According to r2SCAN meta-GGA, a (10-12)-oriented surface of thorium osmium aluminum hydride ThOsAlH₂ (#194) has a WF of 3.80 eV.

At the derived from a search for surface states (r2SCAN) level, the lanthanum indium sulfide LaInS₂ (#166) shows a fraction of the bulk semilocal band gap retained at the surface of 95 %.

According to r2SCAN meta-GGA, the (0001) surface of Ti2AsTe (P-6m2) has a specific surface energy of 0.87 J m-2.

At the the study of doping limits (r2SCAN, against HSE06's band edges) level, the cesium indium oxide CsInO₂ (#166) shows a p-type Fermi level limit above Ev of 1.01 eV and an n-type doping limit below the conduction band minimum of 1.04 eV.

According to r2SCAN meta-GGA, a neutral vacant O site in CsBa₇Ir₁₂O₃₈ (#1) (O-rich limit) has an energy of formation of 0.12 eV.

At the r2SCAN meta-GGA level, the (111) surface of La7ThTa7SiO32 (P1) shows a specific surface energy of 1.05 J m-2.

According to r2SCAN meta-GGA, ZnCdCu₄Ge₂O₈ (#3) has a ΔHf of -1.22 eV/atom.

According to r2SCAN+rVV10, a (100)-oriented surface of Cs₂N₃Br (#139) has a specific surface energy of 0.22 J m-2.

According to r2SCAN+rVV10, Ba3UO6 (R-3) has a total magnetic moment per atom of 0.00 μB/atom.

According to r2SCAN+U, the magnesium aluminum titanium oxide Mg₄AlTi₇O₁₆ (#2) has a volume of 11.0 Å3/atom.

At the the study of a defect in HSE06 (with r2SCAN+rVV10's lattice and size correction) level, interstitial H in Ga2WN4 (R-3) shows an EC − ED of interstitial hydrogen (HSE06) of 0.44 eV, a HSE06-calculated depth ΔE of the deepest defect level from the closer of Ec and Ev of 0.44 eV and a formation energy of interstitial H⁺ at the valence band maximum (HSE06, relative to H₂ gas) of -1.42 eV.

According to r2SCAN meta-GGA, hexagonal BaAl2O4 (P63) has a volume of 14.9 Å3/atom. In the lab, it shows a volume of 14.95 Å³/atom (diffraction).